At the SevenNet-l3i5 (machine-learned potential) level, Ga$_2$InScO$_6$ (space group #146) ((0001) biaxial strain, ε = +2.4%) shows a strain-induced change in total energy of 13.72 meV atom⁻¹ and an average in-plane stress (tensile positive) of 7.929 GPa.
At the PBEsol level, In$_2$NSb (space group #160) shows a calculated density of 6.455 g/cm^3, a mean nearest-neighbor separation of 2.343 Å, an a of 3.881 Å, a unit cell dimension c of 21.62 Å and a mean distance d$_{avg}$ of the 4 nearest atoms from the Sb site of 2.810 Å.
According to PBEsol, AuKBrI (space group #160) (1.5 GPa) has a volume per atom of 29.4 Å^3/atom.
According to vdW-DF, AgH (space group #186) has a volume per atom of 12.4 Å^3/atom.
At the mBJ level, chromatite (CrCaO$_4$) (remark: doubtful) shows a direction-averaged hole mass m$_h$ (harmonic mean) of 6.223 mₑ.
At the B3LYP level, β-cristobalite-type GeO$_2$ (space group #122) shows a theoretical lowest direct bandgap of 5.856 eV. Experiment gives GeO2 (rutile, P42/mnm) a band gap of 4.6 eV (single crystal, spectroscopic ellipsometry).
According to r2SCANh, CoLi$_2$Cl$_4$ (space group #65) (+1.5% strain along [010], no Poisson relaxation) (remark: doubtful: the cells may differ in a second way, such as a distortion that only some of them made, so their differences needn't come from the stated change) has a theoretical energy band gap of 2.63 eV.
According to PBE, GaLiO$_2$ (space group #65) has a volume per atom of 11.6 Å^3/atom. Experiment gives GaLiO2 (Pna21) a volume of 10.75 Å³/atom (diffraction).
According to HSE06, rutile TiO2 (space group P42/mnm) (+2% uniaxial strain along [001]) has a theoretical energy band gap of 3.28 eV. As measured, unstrained TiO2 (rutile, P42/mnm) has a band gap of 3.0 eV.
At the PBE level, Al$_2$YLuO$_6$ (space group #155) ((0001) biaxial strain, ε = -2%) shows a CBM effective mass of 1.09 mₑ.
According to rigid-ion Morse (force field), Zr$_2$CaSrO$_6$ (space group #225) has a volume per atom of 14.2 Å^3/atom.
According to PBEsol, LiNaCl$_2$ (space group #38) (remark: doubtful) has a direction-averaged hole mass m$_h$ (harmonic mean) of 1.484 mₑ.
At the PBE level, B$_6$P (space group #166) (1.5 GPa) shows a softest optical mode frequency at q = 0 (negative if unstable) of 328.9 cm⁻¹, a relative permittivity ε$_r$ (electronic contribution, averaged over directions) of 7.535, a mean long-wavelength refractive index of 2.745 and a double refraction (n$_e$ − n$_o$) of -0.002. Measurements on B6P (R-3m) at ambient pressure find a refractive index of 2.8 (at 589 nm, in the basal plane, 300 K).
At the SevenNet-l3i5 (machine-learned potential) level, Cr3NiAs4 (space group P-3m1) shows a formation energy of -0.23 eV/atom.
At the PBEsol level, ZnSiN2 (space group P3m1) (-0.75% biaxial strain in the (0001) plane) shows an ε$_{zz}$ (z normal to the (0001) plane) of 0.345 %.
According to PBEsol, SiGe (space group #6) (-3% [001] uniaxial strain) (remark: without LO-TO splitting) has a highest phonon wavenumber at q = 0 (without LO–TO splitting) of 481 cm⁻¹. In experiments on Si0.5Ge0.5 (diamond-type random alloy, Fd-3m), the highest zone-centre phonon is 490 cm⁻¹ (film, 300 K, Raman scattering).